DFT results

When normal spinel SnMg2O4 is calculated with DFT-HSE06, the magnetic moment is 0.00 Bohr magnetons per atom.
When NbZr3C4 (R-3m) is calculated with revTPSS, the enthalpy of formation is -0.92 eV/atom.
When Au2BaAs4 (Fddd) is calculated with the study of doping limits (r2SCAN, against HSE06's band edges), the upper limit of the Fermi level under n-type doping, measured down from the CBM is -0.31 eV and the E_pin(p-type) − E_VBM is -0.66 eV.
We ran a hybrid's calculation of manganese's light (HSE06 ΔSCF on r2SCAN+U's structure, scaled to measurement) on MgLi2F4 (P4122) (ion: Mn2+) and found that its Mn²⁺ emission energy is 1.99 eV.